Calculated properties

According to GW (G₀W₀@r2SCAN), CdZn₄S₃Te₂ (R3m) has a calculated minimum direct band gap of 1.481 eV.

According to PET-OMAD-S (machine-learned potential), SnGe₅SiC (Pm) has a mean atomic volume of 20 Å^3/atom.

At the hybrid DFT (HSE06) level, Ti2RhNi (P4/mmm) shows a density of electronic states g(E) within roughly 0.2 eV on either side of the Fermi level of 0.676 states/eV per atom, a mean Fermi velocity ⟨vF⟩ of 3.662 10⁵ m/s, a VRH shear modulus G of 56.72 GPa, a Young's modulus (Voigt–Reuss–Hill average) of 155.2 GPa, an elastic constant C11 of 290.1 GPa and an elastic constant C12 of 147.7 GPa.

When unstrained VNi2 (Immm) is measured, the volume is 11.57 Å³/atom (diffraction). At the HSE12s level, Pt2Mo-type VNi₂ ((010) plane strained biaxially by -1.6%) shows a mean atomic volume of 11 Å^3/atom.